cubic gallium phosphide, +2.4% biaxial strain in the (001) plane; PBE+D3(BJ); harmonic average of the effective mass of holes over crystal directions: 0.186 m0; energy relative to the unstrained structure: 9.717 meV/atom; mean in-plane stress (negative in compression): 3.064 GPa [experiment: unstrained GaP (F-43m): hole mass = 0.67 m_e (300 K)]
InAuPdAg [P3m1]; SevenNet-0 (machine-learned potential); average volume per atom: 21.3 Å3/atom
fcc silver, -1.5% biaxial strain in the (001) plane; r²SCAN; average DOS within approximately ±0.2 eV of the Fermi level: 0.256 states/eV per atom; average electron speed at the Fermi level: 14.70 10⁵ m/s; direction-averaged ω_p: 9.383 eV; ω_p (basal plane): 9.380 eV; ω_p ∥ c: 9.390 eV; (ρλ)_avg over directions: 8.439 10⁻¹⁶ Ω m² [experiment: unstrained Ag (Fm-3m): plasma energy = 9.2 eV (Drude plasma energy), plasma energy = 9.01 eV (Drude fit by eye to infrared optical constants), plasma energy = 9 eV]
dolomite-type MgCdC2O6 [R-3]; PBE+D3(BJ) (remark: doubtful: it includes the strain energy of another functional's geometry); enthalpy of formation: -1.68 eV/atom